Simulation summary

Task: estimate the PET-OMAD-S (machine-learned potential) result for ScPt2Au [P4/mmm] (remark: without LO-TO splitting).
Answer: highest phonon wavenumber at q = 0 (without LO–TO splitting) 218 cm^-1

Task: estimate the WC result for Sr3Mg4Y [P4/mmm] (remark: without LO-TO splitting).
Answer: highest phonon wavenumber at q = 0 (without LO–TO splitting) 203 cm^-1

Q: What does PET-MAD-S 1.6 (machine-learned potential) give for V6CO2 [P-31m] (remark: without LO-TO splitting)?
A: The highest phonon wavenumber at q = 0 (without LO–TO splitting) is 738 cm^-1.

Q: What does PET-OMat-S (machine-learned potential) give for TaNb5N6 [Amm2] (remark: without LO-TO splitting)?
A: The highest phonon wavenumber at q = 0 (without LO–TO splitting) is 650 cm^-1.

Q: What does MACE-MPA-0 (machine-learned potential) give for BaCdZnBi2 [Cmc21] (remark: without LO-TO splitting)?
A: The highest phonon wavenumber at q = 0 (without LO–TO splitting) is 123 cm^-1.

Task: estimate the rev-vdW-DF2 result for In2TeSe [P63mc] (remark: without LO-TO splitting).
Answer: highest phonon wavenumber at q = 0 (without LO–TO splitting) 204 cm^-1

Task: estimate the rVV10 result for C3H6CrN2O6 [P21/m] (at 1 GPa) (remark: without LO-TO splitting).
Answer: highest phonon wavenumber at q = 0 (without LO–TO splitting) 3477 cm^-1

Task: estimate the PET-MAD-S 1.6 (machine-learned potential) result for CaYLi2Sn2 [P-3m1] (remark: without LO-TO splitting).
Answer: highest phonon wavenumber at q = 0 (without LO–TO splitting) 388 cm^-1

Task: estimate the MACE-MPA-0 (machine-learned potential) result for CaYCo2Si [Imm2] (remark: doubtful: it relaxed to a cell whose proportions differ from the given one's by over 8%; without LO-TO splitting).
Answer: highest phonon wavenumber at q = 0 (without LO–TO splitting) 292 cm^-1

Task: estimate the DFT (PBEsol) result for Hf3Cu [P4/mmm] (remark: without LO-TO splitting).
Answer: highest phonon wavenumber at q = 0 (without LO–TO splitting) 161 cm^-1

Task: estimate the HSE06 hybrid DFT result for Nb4Ta3Mo2 [P-3m1] (remark: without LO-TO splitting).
Answer: highest phonon wavenumber at q = 0 (without LO–TO splitting) 218 cm^-1

In the lab, CBrN (Pmmn) shows a highest zone-centre phonon of 2190 cm⁻¹ (polycrystal, 78 K, Raman).
Q: What does PET-MAD-S 1.6+D3(BJ) (machine-learned potential) give for CBrN [I4mm] (remark: without LO-TO splitting)?
A: The highest phonon wavenumber at q = 0 (without LO–TO splitting) is 2187 cm^-1.